Computed values

With SevenNet-0 (machine-learned potential), we obtain for the (100) surface of CaPdPtGe2 [I-4m2] (6.4 Å film) a surface energy γ of 0.68 J m⁻².
Calculations on HgGeSe(010) surface [P2_1/m] (9.9 Å film) with DFT (PBEsol) yield a surface energy γ of 0.32 J m⁻².
With vdW-DF2, we obtain for a neutral W vacancy in V2WSi6 [C222] (36-atom cell, from the pure elements) (remark: doubtful: it includes the strain energy of another functional's geometry) a formation enthalpy of 1.49 eV.
Calculations on intermetallic CaScNi2Al4(010) surface [Amm2] (10.0 Å film) with HSE06 hybrid DFT yield an average DOS within approximately ±0.2 eV of the Fermi level of 0.433 states/eV per atom.
Calculations on Sr2SiO4(010) surface [P2_1/m] (14.2 Å film) with DFT (PBEsol) yield a valence band maximum below the vacuum level of 5.66 eV.
With TASK, we obtain for HfZrSbAs [P-3m1] an average DOS within approximately ±0.4 eV of the Fermi level of 0.270 states/eV per atom.
Calculations on Ga2PAs [P21/m] with r2SCAN+SOC (remark: doubtful: it includes the strain energy of another functional's geometry) yield an enthalpy of formation of -0.32 eV per atom.
Calculations on fergusonite YNbO4 with SevenNet-0 (machine-learned potential) yield a volume of 12.8 A^3/atom. Experiment gives YNbO4 (C2/c) a volume of 12.36 Å³/atom (diffraction).
Calculations on the (100) face of indium gallium aluminum phosphide InGaAl2P4 [I-42m] (5.6 Å film) with r2SCAN+rVV10 yield a valence band maximum below the vacuum level of 5.55 eV.
Calculations on the (010) face of hafnium selenide Hf2Se3 [C2/c] (22.3 Å film) with DFT-LDA yield a work function of 4.23 eV.
With PBEsol+SOC, we obtain for Rb2CrH5 [P4/mmm] (remark: not the ground state) a largest atomic spin magnetic moment of 2.879 μB and a largest magnitude of the atomic orbital moment μ_L of 0.016 μB.
With r2SCAN+SOC, we obtain for the (001) surface of Sr2Ag [Pnma] (11.1 Å film) a surface energy γ of 0.48 J m⁻².
With DFT (PBEsol), we obtain for intermetallic Sc3Rh [Pnma] an average DOS within approximately ±0.4 eV of the Fermi level of 1.047 states/eV per atom.
With HSE06 hybrid DFT, we obtain for a (010) film of intermetallic Ba3Au4 (about 12 Å thick, with Cu for the outermost Au) a work function of 2.38 eV.
Calculations on Gd2S3-type Sc2O3(100) surface (5.6 Å film) with HISS yield a calculated band gap E_g of 5.97 eV. Measurements on bulk Sc2O3 (cubic, Ia-3) find a band gap of 6.0 eV.
With AM05, we obtain for CuIn2AsSe2(100) surface [I-4m2] (6.3 Å film) (remark: doubtful) a work function of 4.35 eV.
With PET-MAD-S 1.6 (machine-learned potential), we obtain for a P atom occupying a Se lattice site (site 4 of 4) in lead tin selenide Pb5Sn2Se7 [C2/m] (1 in 14) a substitutional energy of 1.35 eV.
With DFT (PBEsol), we obtain for a Ba atom occupying a Rb lattice site (next to 3 Bi and 6 K) in Rb2K4SbBi [P-6m2] (1 in 6) (remark: doubtful: the moment doesn't fit the electron count, so bands are partly filled on this k-mesh) a calculated energy gap between occupied and unoccupied states of 0.000 eV.
With r2SCAN meta-GGA, we obtain for a Sn atom occupying an Al lattice site (site 3 of 4) in intermetallic Ca3YAl8 [P3m1] (1 in 24) an average DOS within approximately ±0.4 eV of the Fermi level of 0.488 states/eV per atom.
Calculations on a Sn atom occupying a Sb lattice site in VSbO5 [C2/c] (1 in 4) with r2SCAN meta-GGA yield a unit-cell parameter a of 7.271 Å, a b-axis lattice constant of 8.509 Å, a c of 7.327 Å, a ⟨d⟩ from the doped site to its 6 NNs of 2.040 Å and a relative change in mean atomic volume of 1.681 %.
With HSE06 hybrid DFT, we obtain for a neutral Au interstitial in intermetallic Ni3Au2CuSn6 [P-31m] (36-atom cell) an average DOS within approximately ±0.4 eV of the Fermi level of 0.321 states/eV per atom.
With AM05, we obtain for the potassium scandium thallium chloride K2ScTlCl6 [R3] a calculated widest band gap in the vicinity of the Fermi level of 3.480 eV and a calculated energy gap between occupied and unoccupied states of 3.480 eV.
With HSE06 hybrid DFT, we obtain for the (010) face of plutonium nickel carbide PuNiC2 [Amm2] (9.0 Å film) a calculated band gap E_g of 0.00 eV.
Calculations on the rubidium manganese mercury chloride Rb2MnHgCl6 [R-3] with r2SCAN meta-GGA (remark: not the ground state) yield a magnetic moment of 0.50 Bohr magnetons per atom.
With PBEsol+SOC, we obtain for a Ge atom occupying an O lattice site (site 2 of 2) in ramsdellite TiO2 [Pnma] (1 in 16) a total spin magnetic moment of the cell of 1.998 μB, a largest atomic spin magnetic moment of 0.329 μB and a largest magnitude of the atomic orbital moment μ_L of 0.008 μB.
With DFT (PBEsol), we obtain for intermetallic SrCaNi3(11-20) surface [P3m1] (6.0 Å film) an average DOS within approximately ±0.2 eV of the Fermi level of 1.157 states/eV per atom, a spin polarization ratio near the Fermi energy of -25.11 % and a largest atomic spin magnetic moment of 0.390 μB.
Calculations on chalcopyrite ZnSnP2 [I-42d] with B3PW91 yield a calculated widest band gap in the vicinity of the Fermi level of 2.106 eV and a calculated energy gap between occupied and unoccupied states of 2.106 eV. In the lab, it shows a band gap of 1.45 eV (298 K).
Calculations on a neutral Pt vacancy defect in intermetallic La4PtZn3 [P4/mmm] (32-atom cell) with HSE06 hybrid DFT yield an average DOS within approximately ±0.4 eV of the Fermi level of 0.751 states/eV per atom.
With r2SCAN+rVV10, we obtain for Cu substituting for Ir in Ir3In7 [Im-3m] (1 in 12) (remark: doubtful: the k-mesh, or the interpolation on it, may be too coarse) a substitutional energy of -0.12 eV.
Calculations on Sb substituting for Si (4-fold site) in Si5C3 [I-42m] (10% Sb) with HSE06 hybrid DFT (remark: doubtful: the result may owe much to the strain of another method's geometry) yield a calculated widest band gap in the vicinity of the Fermi level of 0.207 eV.
With DFT (PBEsol), we obtain for a Zn atom occupying an Al lattice site in intermetallic Sr3Ga2Al2 [C2/m] (1 in 8) a substitutional energy of 0.12 eV.
With DFT (PBEsol), we obtain for a vanadium atom occupying a Mo lattice site in niobium molybdenum aluminum carbide NbMoAlC [P6_3mc] (1 in 8) a substitutional energy of -0.67 eV.